Computed values

We ran DFT (PBEsol) on NbTaP2 in Imm2 (+0.5% uniaxial strain parallel to [010]) and found that its volume is 15.5 A^3/atom.

When Pb6O in P-31c is calculated with DFT (PBEsol), the volume is 26.5 A^3/atom.

We ran PBE+D3(BJ) on MoW2NbS8 in Pmm2 ((010) plane strained biaxially by +3%) and found that its volume is 18.5 A^3/atom.

When Co3Ru3Nb2 in P-4m2 (+1% uniaxial strain parallel to [100]) is calculated with DFT (PBEsol), the volume is 13.0 A^3/atom.

When unstrained InAu2Lu (Fm-3m) is measured, the volume is 19.84 Å³/atom (diffraction). We ran r2SCAN meta-GGA on Heusler InAu2Lu ((001) plane strained biaxially by -3%) and found that its volume is 20.0 A^3/atom.

When TiSiC2 in P3m1 (P3m1 ordering, 12% unlike pairs) is calculated with DFT (PBE), the volume is 11.8 A^3/atom.

Measurements on unstrained GaInO3 (P63/mmc) find a volume of 11.42 Å³/atom (diffraction). When GaInO3 in R-3 (-4.5% uniaxial strain parallel to [11-20]) is calculated with PET-OMat-S (machine-learned potential), the volume is 11.5 A^3/atom.

When ReW3S2Se6 in Pm is calculated with PBE+D3(BJ), the volume is 19.2 A^3/atom.

We ran DFT (PBEsol) on AlTa3 in Pm-3n and found that its volume is 17.1 A^3/atom.

When TiBi2PbO6 in R3 ((0001) plane strained biaxially by -1%) is calculated with DFT (PBEsol), the volume is 14.9 A^3/atom.

When VTa2N3 in R32 is calculated with DFT-LDA, the volume is 9.8 A^3/atom.

When BiCa2LiO4 in P4/mmm is calculated with PW91, the volume is 15.1 A^3/atom.

We ran PET-OMat-S (machine-learned potential) on MoZrN2 in P-6m2 (at p = 7.5 GPa) and found that its volume is 10.7 A^3/atom.

We ran DFT (PBE) on MgYGaO4 in I4mm and found that its volume is 11.7 A^3/atom.

In experiments on CsCuCl3 (P6122) at ambient pressure, the volume is 26.94 Å³/atom (diffraction). When high-temperature hexagonal caesium copper trichloride (at p = 0.5 GPa) is calculated with DFT (PBE), the volume is 27.3 A^3/atom.

We ran DFT-LDA on Cr2OSI2 in Pmm2 and found that its volume is 21.8 A^3/atom.

When InZr3N4 in Pm-3m is calculated with SevenNet-l3i5 (machine-learned potential), the volume is 12.6 A^3/atom.

When Bi2Co3S2 in C2/m is calculated with MACE-MPA-0 (machine-learned potential), the volume is 18.1 A^3/atom.

Experimentally, PdGdKO3 (C2/m) has a volume of 15.04 Å³/atom (294 K, diffraction). We ran PBE+U on PdGdKO3 in C2/m and found that its volume is 15.7 A^3/atom.

When Ga2SiTe in P3m1 is calculated with PET-OMat-S+D3(BJ) (machine-learned potential), the volume is 25.5 A^3/atom.

We ran DFT (PBEsol) on V3HfO8 in C2/m and found that its volume is 10.3 A^3/atom.

When Ag8LuKSb4 in C2/m (at p = 1.5 GPa) is calculated with PET-OMAD-S (machine-learned potential), the volume is 20.9 A^3/atom.

When Al4CdO7 in C2/c is calculated with DFT (PBEsol), the volume is 12.2 A^3/atom.

When rhenium ditelluride (ReTe2) in Pa-3 ((110) plane strained biaxially by +0.8%) is calculated with DFT (PBE), the volume is 23.8 A^3/atom.